Computed values

We ran optB88-vdW on a (11-20)-oriented surface of Zr3NbN4 [R-3m] (8.0 Å thick film) and found that its electronic density of states near the Fermi level (within about 0.2 eV) is 0.542 states/eV per atom.
When the (10-10) surface of AuBi [P63/mmc] (7.9 Å film) is calculated with HSEsol, the WF is 3.94 eV.
When aluminum replacing magnesium in Mg3Pd2Ag3 [P-62m] (1 in every 9 substituted) is calculated with GGA-PBEsol, the energy of substitution is -0.38 eV.
We ran GGA-PBEsol on Pu4BiSb3 [Pm-3m] (remark: doubtful) and found that its formation enthalpy is -0.64 eV atom⁻¹.
We ran PET-OMat-S (machine-learned potential) on the (100) surface of Nb2Fe [I4/mcm] (9.0 Å film) and found that its surface energy γ is 2.32 J m-2.
Experiment gives undoped SrHfO3 (cubic perovskite, Pm-3m) a band gap of 6.1 eV. We ran DD-RSH-CAM on Mg substituting for Sr (4-fold site) in SrHfO3 [Cmcm] (25% Mg) and found that its computed widest DOS gap near the Fermi level E_F is 6.942 eV and its computed occupied-unoccupied gap is 6.942 eV.
We ran HSE on a (10-10)-oriented surface of Ti6In2N [P-3m1] (15.3 Å thick film) and found that its computed E_gap is 0.00 eV.
In experiments on CsPbI3 (Pnma), the volume is 44.51 Å³/atom (295 K, diffraction). When gamma-cesium lead iodide is calculated with SevenNet-0 (machine-learned potential), the V/N is 49.5 Å^3/atom.
When a neutral missing lanthanum atom in La2NiZnO6 [C2/m] (40 atoms per supercell) is calculated with r²SCAN+rVV10, the computed occupied-unoccupied gap is 0.000 eV.
When MnIr3 [Pm-3m] is calculated with GGA-PBEsol, the net magnetic moment μ is 0.48 μ_B/atom.
When Cd3ZnS3Te [Cm] is calculated with PET-MAD-S 1.6 (machine-learned potential) (remark: without LO-TO splitting), the top zone-centre optical mode is 296 cm^-1.
When neutral antisite iridium on the rhodium sublattice in Ti2Ir3Rh3 [P-6m2] (24 atoms per supercell) is calculated with HSE, the electronic density of states near the Fermi level (within about 0.4 eV) is 0.557 states/eV per atom.
When a (100)-oriented surface of Cs2MgBr4 [I4/mmm] (10.7 Å thick film) is calculated with r²SCAN+SOC, the computed E_gap is 4.07 eV.
When a neutral missing chlorine atom (2-fold site) in a sheet of LiZnCl3 (40 atoms per supercell) is calculated with HSE (remark: doubtful), the E_vac − E_VBM is 6.41 eV.
We ran GGA-PBEsol on ZrAlNb2C3 [Cm] and found that its electronic density of states near the Fermi level (within about 0.4 eV) is 0.364 states/eV per atom, its shear modulus (VRH average) is 108.2 GPa, its E_Hill is 273.8 GPa, its highest phonon frequency at q = 0 for the cell used in the calculation is 687.2 cm^-1, its formation energy referenced to the C2/m phases of Zr2Nb2C3 and Al2Nb2C3 is 41.94 meV atom⁻¹ and its Poisson's ratio (Hill) is 0.266.
We ran PBEsol+D3(BJ) on the (11-20) surface of LiBaBi [P63/mmc] (12.4 Å film) and found that its computed E_gap is 0.30 eV.
When a neutral C interstitial in RuCoAl2 [Pmm2] (24-atom cell, from the pure elements) is calculated with OFR2 (remark: doubtful: it includes the strain energy of another functional's geometry), the formation enthalpy is 1.80 eV.
In experiments on Al4C3 (phase not stated), the refractive index is 2.7 (at 589 nm, hexagonal). We ran HLE16 on aluminum carbide (Al4C3) [C2/m] and found that its energy at which optical absorption first reaches 10 per micrometre is 3.784 eV, its reflectivity at 589 nm is 23.25 %, its index of refraction n for 589 nm light is 2.862, its k at 589 nm is 0.000, its index of refraction n for 193 nm light is 2.196 and its k at 193 nm is 2.089.
We ran PET-OMAD-S (machine-learned potential) on a neutral missing tellurium atom (site 3 of 4) in MgHg4SeTe4 [Imm2] (30-atom supercell, elemental reference states) and found that its formation enthalpy is 1.71 eV.
We ran GGA-PBEsol on Ta12OsRu3 [I4/mmm] and found that its computed E_gap is 0.00 eV.
We ran DFT-LDA on a neutral nitrogen interstitial in Ir3RhIn4 [I4/mmm] (32-atom supercell, elemental reference states) (remark: doubtful: it includes the strain energy of another functional's geometry) and found that its formation enthalpy is 2.01 eV.
When Mn2Fe2CoPd2Ni [Fmmm] is calculated with HSE (remark: doubtful: it includes the strain energy of another functional's geometry), the formation energy referenced to the I4/mmm phases of Fe4CoPd2Ni and Mn4CoPd2Ni is 67.87 meV atom⁻¹.
When a (0001)-oriented surface of Sc4Pt2Ag [R-3m] (14.8 Å thick film) is calculated with r²SCAN, the WF is 2.71 eV.
When a neutral missing barium atom in Ba2CN2Br2 [C2/m] (28-atom supercell, elemental reference states) is calculated with SevenNet-0+D3(BJ) (machine-learned potential), the formation enthalpy is 6.70 eV.